Calculated properties

Within HSE06, hexagonal lithium iodate (LiIO3) (P6_3) is found to have a calculated lowest direct bandgap of 5.157 eV.
Within HSE06, tetragonal ordered Mg0.5Cd0.5GeAs2 (I-4) (P = 3 GPa) is found to have a calculated lowest direct bandgap of 1.321 eV.
tetragonal CsRb2VO4 (I-42m) (P = 2.5 GPa) was studied in DD-RSH-CAM, where its calculated lowest direct bandgap equals 7.654 eV.
Within HSE06, rhombohedral strontium nitride fluoride (Sr2NF) (R-3m) (using the Ba2NF cell parameters) is found to have a calculated lowest direct bandgap of 2.056 eV.
Within evGW@r2SCAN, Cu2InAlS4 (I-42m) is found to have a calculated lowest direct bandgap of 1.573 eV.
Within HISS, monoclinic magnesium molybdate (MgMoO4) (P2_1/c) is found to have a calculated lowest direct bandgap of 7.022 eV, an arithmetic mean of the Voigt and Reuss shear moduli of 9.05 GPa, a VRH Young's modulus of 23.43 GPa, a ν_VRH of 0.294, an aggregate compressional wave velocity VP of 4.001 km s⁻¹ and a S-wave velocity of the polycrystalline material of 2.159 km s⁻¹. As measured, MgMoO4 (C2/m) has a band gap of 4.97 eV (single crystal, optical absorption edge).
trigonal TiPtS2Se2 (P-3m1) (P = 3 GPa) was studied in HISS (remark: doubtful), where its calculated lowest direct bandgap equals 0.911 eV.
Within HSE06, hexagonal BaPdO3 (P6_3mc) is found to have a calculated lowest direct bandgap of 3.534 eV.
Within GW (G0W0 from HSE06), ZnO (P3m1) (-1.2% biaxial strain in the (0001) plane) is found to have a calculated lowest direct bandgap of 2.982 eV. In the lab, unstrained ZnO (wurtzite, P63mc) shows a band gap of 3.2 eV.
monoclinic ordered AgAlS0.5Te0.5Se (C2) ((001) in-plane biaxial strain of -1%) was studied in B1WC, where its calculated lowest direct bandgap equals 2.261 eV.
Within HSE06, monoclinic Ba2ZnO2I2 (C2/m) is found to have a calculated lowest direct bandgap of 4.771 eV.
Within r2SCAN0, rhombohedral Ba3SeO6 (R-3) is found to have a calculated lowest direct bandgap of 5.721 eV.
Within r2SCANh, orthorhombic PbHg3S2Te2 (Amm2) is found to have a calculated lowest direct bandgap of 1.248 eV.
Within PBE0-1/3, hexagonal HgInSe (P-6m2) is found to have a calculated lowest direct bandgap of 2.083 eV.
monoclinic ordered Sr2AsCl0.5Br0.5 (P2/m) ((100) in-plane biaxial strain of -1%) was studied in HSE06, where its calculated lowest direct bandgap equals 2.030 eV.
wurtzite MgSe (P63mc) (+3.6% biaxial strain in the (11-20) plane, other dimensions held) was studied in HSE06, where its calculated lowest direct bandgap equals 3.282 eV. In the lab, unstrained MgSe (zinc blende, F-43m) shows a band gap of 4.05 eV (300 K).
Within HSE06, tetragonal zinc germanate (Zn2GeO4) (I-42m) is found to have a calculated lowest direct bandgap of 4.017 eV. In the lab, Zn2GeO4 (R-3) shows a band gap of 4.68 eV.
ScN (P-6m2) was studied in r2SCAN+rVV10, where its calculated lowest direct bandgap equals 0.154 eV. Measurements on ScN (rock-salt, Fm-3m) find a smallest direct gap of 2.1 eV.
Within HSE06, tetragonal ordered Cd0.5Zn0.5S (P-4m2) (P = 1.5 GPa) is found to have a calculated lowest direct bandgap of 2.630 eV.
Within DD-r2SCANH, rhombohedral ordered Mg0.5Hg0.5Se0.5Te0.5 (R3m) is found to have a calculated lowest direct bandgap of 1.282 eV.
orthorhombic ordered BeTe0.75Se0.25 (Amm2) ((010) in-plane biaxial strain of +3%) was studied in HISS, where its calculated lowest direct bandgap equals 2.568 eV, its strain energy equals 13.39 meV per atom and its avg. in-plane stress (+ = tension) equals 3.169 GPa.
MgCdSSe (Pmm2) (-0.8% biaxial strain in the (010) plane) was studied in TPSS, where its calculated lowest direct bandgap equals 1.801 eV.
HgSbOSe (C2) was studied in HSE06, where its calculated lowest direct bandgap equals 1.865 eV.
monoclinic ordered In1.5Al0.5S3 (Cm) was studied in r2SCAN+D3(BJ), where its calculated lowest direct bandgap equals 1.294 eV.
rhombohedral ordered In0.6Al0.4P0.4As0.6 (R3m) ((0001) in-plane biaxial strain of -0.5%) was studied in HSE06, where its calculated lowest direct bandgap equals 1.241 eV, its strain energy equals 0.582 meV per atom and its avg. in-plane stress (+ = tension) equals -0.749 GPa.
Within HSE06, monoclinic Rb3LaBr6 (C2/m) (using the Rb3LaCl6 cell parameters) is found to have a calculated lowest direct bandgap of 5.751 eV.
Within HISS, tetragonal Na2HgSiS4 (I-42m) (using the Na2HgSiSe4 cell parameters) is found to have a calculated lowest direct bandgap of 2.759 eV.
Within PBEsol, orthorhombic Rb2PdS2 (Immm) (under uniaxial strain of -0.5% in the [100] direction) is found to have a calculated lowest direct bandgap of 1.609 eV.
theta-alumina was studied in HSE06, where its calculated lowest direct bandgap equals 6.875 eV. Experimentally, Al2O3 (R-3c) has a band gap of 8.8 eV.
tetragonal Ag2Bi2O2SSe (P4mm) was studied in LDA, where its calculated lowest direct bandgap equals 0.553 eV.
tetragonal BeCdO2 (I-42d) (P = 4.5 GPa) was studied in SOGGA, where its calculated lowest direct bandgap equals 1.538 eV.
Within sX-LDA, trigonal CdZn5S3Te3 (P3m1) (using the MgZn5S3Te3 cell parameters) is found to have a calculated lowest direct bandgap of 0.290 eV.